First-principles data

- BCo2LiS4 in Pmn21: r2SCAN meta-GGA E_f -0.70 eV/atom
- Ba2O6TiZr in Amm2: r2SCANh E_f -3.52 eV/atom
- Ba2CrRuO6 in R-3m: r2SCAN meta-GGA E_f -2.41 eV/atom
- Bi3PbRb3 in Cm: r2SCAN meta-GGA E_f -0.43 eV/atom
- CeRh2Si2 in I4/mmm: GGA-PBE E_f -1.06 eV/atom
- BrGaI2 in P21/c: r2SCAN+D4 E_f -0.67 eV/atom
- BaO4SrV in I4mm: r2SCAN+U E_f -2.96 eV/atom
- BrHSi4 in P2/m: optB86b-vdW E_f -0.13 eV/atom
- BeSiO3 in Cmce: r2SCAN meta-GGA E_f -2.99 eV/atom
- delta-aluminum oxyhydroxide in Pmn21: PBE0 E_f -2.37 eV/atom [measured: Al2O3(H2O) (boehmite, Cmcm): formation enthalpy -1975.4 kJ/mol (298 K)]
- α-sodium manganese dioxide: GGA-PBEsol E_f -1.72 eV/atom
- Na6CuPd2O6 in C2/m: r2SCAN meta-GGA E_f -1.24 eV/atom
- NaNbO6Te in R3: r2SCAN meta-GGA E_f -1.96 eV/atom
- LiMn4O5 in P2: r2SCAN+U E_f -1.94 eV/atom
- PdGeI4 in I4/mcm: rev-vdW-DF2 E_f -0.12 eV/atom
- CoCl2 (cobalt chloride) in Cmce: GGA-PBE E_f -0.61 eV/atom [measured: CoCl2 (hexagonal, R-3m): formation enthalpy -312.5 kJ/mol (298 K)]
- Fe8H3 in Pbam: GGA-PBEsol E_f -0.01 eV/atom
- CoNi in R-3m: r2SCAN meta-GGA E_f 0.01 eV/atom
- Na2NbO6Ru in R-3: r2SCAN meta-GGA E_f -2.07 eV/atom
- Cu3Mn2O4F2 in P-1: r2SCAN+rVV10 E_f -1.56 eV/atom
- CsBrO3 in R3m: r2SCAN meta-GGA E_f -0.69 eV/atom [measured: formation enthalpy -376 kJ/mol (298.15 K, National Bureau of Standards evaluation of thermochemical measurements)]
- FeO6Sr2Ta in P21/c: r2SCAN meta-GGA E_f -2.94 eV/atom
- CuF4Mn in P21/c: PBE+U E_f -2.41 eV/atom
- Fe2MnO6Tc in P-1: r2SCAN+U E_f -1.77 eV/atom